r2SCAN predicts that a (001)-oriented surface of ordered ZnTe0.25Se0.5S0.25 in I-42m has an E_surf of 0.56 J/m2.

r2SCAN predicts that Ga2 O6 Ti7 in C2/m has an elongation of the equilibrium crystal habit of 1.21, a Wulff shape flatness of 1.069, an area fraction of the dominant facet family in the Wulff shape of 36 %, a mean specific surface energy of the Wulff polyhedron of 1.36 J/m2, an energy of formation of a 5 nm nanocrystal of -2.214 eV atom⁻¹ and a Wadell sphericity of the Wulff polyhedron of 0.87.

a hybrid's calculation of manganese's light (HSE06 ΔSCF on r²SCAN+U's structure, scaled to measurement) gives Mg1 Na6 O24 P4 Si2 Zr3 in P1 a luminescence energy of divalent manganese of 2.034 eV.

r2SCAN gives Cu3 Ru1 Sc4 in Im-3m an enthalpy of formation of -0.36 eV atom⁻¹.

r2SCAN predicts that Ir1 Ti1 Zn2 in I4/mmm has a volume per atom of 14.0 Å3/atom.

r2SCAN gives Co2 Ga5 La1 in Immm a volumetric mass density of 7.48 g/cm3, a formation energy ΔEcp relative to the most competing phases of 25 meV/atom, a crystal binding energy relative to isolated atoms of 3.86 eV atom⁻¹ and a density of states at the Fermi energy of 0.49 per eV per atom.

r2SCAN gives a (111)-oriented surface of Al4 Fe1 Rh5 in P4/mmm an E_surf of 2.22 J/m2.

RPBE gives a (30-31)-oriented surface of Ce1 Mg1 Pd1 in P-62m an O adsorption energy (RPBE) of -2.81 eV, a CO adsorption energy (RPBE) of -1.98 eV and a ΔE(*O) − ΔE(*CO) (GGA-RPBE) of -0.834 eV.

r²SCAN+rVV10 gives Ba2 N1 in R-3m a total magnetic moment per atom of 0.00 μB per atom.

r2SCAN predicts that the (10-10) surface of Ti3Nb2Ge3 in P63/mcm has an E_surf of 2.03 J/m2.

r2SCAN gives ordered Hf0.5Ti0.5O2 in P-1 a volume per atom of 10.8 Å3/atom.

r2SCAN gives Ca7Ce8Re8AgH48 in F-43m a volume per atom of 10.9 Å3/atom.

r2SCAN predicts that a (102)-oriented surface of Cu1 Hf4 Pd1 in P4/mmm (remark: perhaps lowered by a distortion) has an E_surf of 1.96 J/m2.

r²SCAN+D4 gives Ge2 Te3 in P-31m an exfoliation energy (E_exf) of 18.5 meV/Å^2 and an exfoliation energy excluding the vdW contribution of 6.82 meV/Å^2.

r2SCAN gives Hf1 Ni2 Sb1 in P6_3/mmc a volumetric mass density of 11.11 g/cm3, a formation energy ΔEcp relative to the most competing phases of 327 meV/atom, a crystal binding energy relative to isolated atoms of 4.82 eV atom⁻¹ and a density of states at the Fermi energy of 0.44 per eV per atom.

r²SCAN+rVV10 predicts that trigonal PtBi2 in P31m has a computed Eg of 0.00 eV. As measured, PtBi2 (P31m) has a band gap of 0 eV (trigonal layered, metallic, no gap).

r²SCAN+D4 gives Bi2Sb2Te3Se3 in R3m a total magnetic moment per atom of 0.00 μB per atom.

PBEsol predicts that Ba16 Hf7 O32 Ru1 in P4/mmm has an enthalpy of formation of -3.08 eV atom⁻¹.

r2SCAN predicts that Mg1 O2 Sr1 in Pnma has a volume per atom of 13.8 Å3/atom.

r2SCAN predicts that Cu1 Hg1 In1 Te3 in C222_1 has a compression modulus of 46 GPa.

PBEsol gives Fe1 N12 Zr23 in Pmm2 an enthalpy of formation of -1.30 eV atom⁻¹.

r²SCAN+rVV10 predicts that a neutral S vacancy in In2 S2 Te1 in I4_1md has a vacancy-induced change in total magnetic moment of 0.00 μB.

r²SCAN+rVV10 gives the (001) surface of YSc2O4 in Cmcm an E_surf of 1.61 J/m2.

r2SCAN gives As3 Ga5 Te3 in Cm an enthalpy of formation of -0.40 eV atom⁻¹.